[DFT-LDA] Ba2Sr2P2O in No. 139: calculated Eg^dir = 0.524 eV
[HSEsol] Mg3Hg2Te5 in No. 160, at 4 GPa: calculated Eg^dir = 1.432 eV
[B3LYP] SrAuF5 in No. 2, on the lattice of CaAuF5 (remark: doubtful: it relaxed to a cell whose proportions differ from the given one's by over 8%): calculated Eg^dir = 4.430 eV
[Hartree-Fock] AuAlTe2 in No. 122: calculated Eg^dir = 6.926 eV
[LDA (VWN)] InTe in No. 166 (remark: doubtful: the gap is so narrow that the bands may be crossed or inverted): calculated Eg^dir = 0.102 eV [experiment: InTe (tetragonal TlSe-type, I4/mcm): band gap = 0.4 eV (77 K, scanning tunnelling spectroscopy)]
[HSE06 hybrid DFT] K3RbGe2As4 in No. 8, +2% uniaxial strain along [100]: calculated Eg^dir = 1.811 eV
[LDA (VWN)] Cs2LiTlCl6 in No. 225: calculated Eg^dir = 1.447 eV
[HSE06 hybrid DFT] Ca2CdO3 in No. 71: calculated Eg^dir = 2.308 eV
[DD-r²SCANH] AgZnPO4 in No. 82: calculated Eg^dir = 6.358 eV
[CAM-B3LYP] YNbO4 in No. 13, at 7.5 GPa: calculated Eg^dir = 8.620 eV [experiment: YNbO4 (C2/c) at ambient pressure: band gap = 4.1 eV (powder, absorption edge and luminescence excitation)]
[evGW@r²SCAN] CsRbLi4BiSb in No. 25: calculated Eg^dir = 1.628 eV
[optB88-vdW] AgPO3 in No. 12: calculated Eg^dir = 0.911 eV
[PBEsol0] CdHgSTe in Pmm2, +1.6% biaxial strain in the (001) plane: calculated Eg^dir = 1.100 eV
[HSE06 hybrid DFT] rock salt BaO, +1% biaxial strain in the (001) plane, other dimensions held: calculated Eg^dir = 3.275 eV [experiment: unstrained BaO (NaCl type, Fm-3m): smallest direct gap = 3.98 eV (single crystal, 2 K, direct gap at X point)]
[GW (G0W0@r²SCAN)] ZnAgCl3 in No. 162: calculated Eg^dir = 4.470 eV
[DD-r²SCANH] Ga4Al3PAs6 in No. 160, +1.5% uniaxial strain along [0001]: calculated Eg^dir = 1.803 eV
[HSE06+D3(BJ)] hexagonal GaTe in No. 194: calculated Eg^dir = 1.484 eV [experiment: GaTe (P63/mmc): smallest direct gap = 1.45 eV (film, optical transmission)]
[DD-r²SCANH] GaN, +4.5% shear strain between [0001] and [1-100]: calculated Eg^dir = 3.409 eV [experiment: unstrained GaN (P63mc): band gap = 3.5 eV (bulk)]
[AM05] BaSiF6 in No. 166: calculated Eg^dir = 7.823 eV
[RS-DDH] AlB2N3 in Cm, at 7.5 GPa: calculated Eg^dir = 4.951 eV
[HISS+SOC] RbB3S5 in No. 1, on the lattice of KB3S5: calculated Eg^dir = 4.069 eV
[AM05] Mg4Sn3GeN8 in No. 1: calculated Eg^dir = 1.553 eV
[HSE06 hybrid DFT] Ba2MgSe2Cl2 in I4/mmm: calculated Eg^dir = 3.425 eV
[DD-RSH-CAM] SrZn2F6 in No. 162, +1% uniaxial strain along [1-100]: calculated Eg^dir = 11.91 eV
[DD-r²SCANH] CaHfF6 in Fm-3m: calculated Eg^dir = 13.70 eV
[HSE06+D3(BJ)] SnS2 in No. 166: calculated Eg^dir = 2.520 eV [experiment: SnS2 (CdI2 type (C6), P-3m1): smallest direct gap = 2.88 eV (direct transition, optical absorption)]
[HSE06+D3] SiCl4 in No. 121: calculated Eg^dir = 7.491 eV
[DFT (PBEsol)] Cd5Se2Te3 in No. 160: calculated Eg^dir = 0.170 eV
[DFT-LDA] ZrTi2Pt3Si3 in P3m1, +1% biaxial strain in the (0001) plane: calculated Eg^dir = 1.330 eV
[DD-PBE0] CdZnS2 in No. 156, +1% biaxial strain in the (0001) plane: calculated Eg^dir = 2.520 eV
[DD-PBE0+SOC] La2OSe2 in No. 72: calculated Eg^dir = 1.887 eV
[DD-r²SCANH] CdCu2SiS4 in Pmn21, on the lattice of MnCu2SiS4: calculated Eg^dir = 2.554 eV [experiment: unstrained CdCu2SiS4 (orthorhombic, Pmn21): band gap = 2.45 eV]